Calculated properties

formula	symmetry	method	calculated least direct gap [eV]	experiment
orthorhombic BaSi2	Pnma	r2SCAN	1.15	BaSi2 (Pnma): smallest direct gap 1.39 eV (film, 500 nm, 295 K, direct absorption edge from photocurrent spectrum)